r²SCAN gives InTi$_{2}$C MAX phase (under 12 GPa) a density of states within about 0.2 eV of the Fermi energy of 0.279 states/eV per atom.

PET-OMat-S (machine-learned potential) gives CuO in Fm-3m a longitudinal sound velocity v$_{l}$ (polycrystalline) of 5.136 km s⁻¹, a S-wave velocity of the polycrystalline material of 1.208 km s⁻¹ and an elastic-constant Debye temperature T$_{D}$ of 193.7 K. In experiments on CuO (C2/c), the Debye temperature is 390 K (calorimetric, low-temperature heat capacity).

HSE03 predicts that C in Fd-3m has a calculated direct band gap of 6.740 eV. Measurements on it find a smallest direct gap of 7.35 eV (diamond).

PET-MAD-S 1.6 (machine-learned potential) predicts that SnIn in P6$_{3}$/mmc has a formation enthalpy of 0.13 eV per atom.